LiI2 (space group P-1) was studied in DFT (PBEsol) (remark: without LO-TO splitting), where its highest Γ-point phonon frequency equals 312 cm^-1. Within DFT (r2SCAN), Bi2Se3 (space group R-3c) (remark: without LO-TO splitting) is found to have a highest Γ-point phonon frequency of 173 cm^-1. In experiments on Bi2Se3 (R-3m), the highest zone-centre phonon is 174.5 cm⁻¹ (single crystal, Raman scattering). Ni2ZrSr (space group P4/mmm) was studied in PET-OMat-S (machine-learned potential) (remark: without LO-TO splitting), where its highest Γ-point phonon frequency equals 200 cm^-1. GaAl2Sc3N6 (space group P3m1) was studied in r2SCAN+D3(BJ) (remark: without LO-TO splitting), where its highest Γ-point phonon frequency equals 804 cm^-1. InHfSc2C (space group P4/mmm) (+1% uniaxial deformation along [110]) was studied in DFT (r2SCAN) (remark: without LO-TO splitting), where its highest Γ-point phonon frequency equals 538 cm^-1. Within PET-OMat-S (machine-learned potential), Cd4ZnS2Se3 (space group Imm2) (remark: without LO-TO splitting) is found to have a highest Γ-point phonon frequency of 270 cm^-1. Within DFT (r2SCAN), KMgBi (space group P4/nmm) (at 8 GPa) (remark: without LO-TO splitting) is found to have a highest Γ-point phonon frequency of 299 cm^-1. Within DFT (r2SCAN), InBiNa2Se4 (space group P2/m) (remark: without LO-TO splitting) is found to have a highest Γ-point phonon frequency of 187 cm^-1. RhTi2 (space group I4/mmm) ((001) biaxial strain, ε = -1.2%) was studied in DFT (r2SCAN) (remark: without LO-TO splitting), where its highest Γ-point phonon frequency equals 353 cm^-1. Within N12, pyrite-type SnO2 (space group Pa-3) (+1% uniaxial strain along [111]) (remark: without LO-TO splitting) is found to have a highest Γ-point phonon frequency of 637 cm^-1. Experimentally, unstrained SnO2 (rutile, P42/mnm) has a highest zone-centre phonon of 782 cm⁻¹ (single crystal, B2g, Raman active). BaSrAg2Zn2 (space group P-3m1) was studied in PET-OMAD-S (machine-learned potential) (remark: without LO-TO splitting), where its highest Γ-point phonon frequency equals 169 cm^-1. Within DFT (PBEsol), NbFe4 (space group I4/mmm) (remark: without LO-TO splitting) is found to have a highest Γ-point phonon frequency of 297 cm^-1. wolframite-type magnesium molybdate ((001) biaxial strain, ε = -3.6%) was studied in DFT (r2SCAN) (remark: without LO-TO splitting), where its highest Γ-point phonon frequency equals 937 cm^-1. Within DFT (r2SCAN), TlSe-type GaInTe2 (space group I4/mcm) (at a pressure of 2 GPa) (remark: without LO-TO splitting) is found to have a highest Γ-point phonon frequency of 231 cm^-1. Mo5Ta (space group P2/m) (+2% uniaxial deformation along [100]) was studied in CHGNet 0.3.0 (machine-learned potential) (remark: without LO-TO splitting), where its highest Γ-point phonon frequency equals 156 cm^-1. Within MACE-MPA-0 (machine-learned potential), WVHf (space group P4/nmm) (remark: without LO-TO splitting) is found to have a highest Γ-point phonon frequency of 248 cm^-1. CaLaMg4 (space group Immm) was studied in PET-OMat-S (machine-learned potential) (remark: without LO-TO splitting), where its highest Γ-point phonon frequency equals 222 cm^-1. Sc2C (space group P-3m1) (+0.5% biaxial strain in the (0001) plane) was studied in hybrid DFT (HSE06) (remark: without LO-TO splitting), where its highest Γ-point phonon frequency equals 464 cm^-1. Within DFT (r2SCAN), Mn4C5 (space group I4/m) (remark: without LO-TO splitting) is found to have a highest Γ-point phonon frequency of 634 cm^-1. RhFeZr2 (space group P4/mmm) was studied in DFT (PBEsol) (remark: without LO-TO splitting), where its highest Γ-point phonon frequency equals 255 cm^-1. Within DFT (r2SCAN), cubic titanium carbide (+0.5% uniaxial deformation along [110]) (remark: without LO-TO splitting) is found to have a highest Γ-point phonon frequency of 514 cm^-1. Nb4C2SeSTe2 (space group Cm) (+0.5% biaxial strain in the (100) plane) was studied in rVV10 (remark: without LO-TO splitting), where its highest Γ-point phonon frequency equals 555 cm^-1. Within rVV10, Y2Cl2I3Br (space group P1) (remark: without LO-TO splitting) is found to have a highest Γ-point phonon frequency of 249 cm^-1. AlGa3PAs3 (space group P3m1) was studied in hybrid DFT (HSE06) (remark: without LO-TO splitting), where its highest Γ-point phonon frequency equals 386 cm^-1.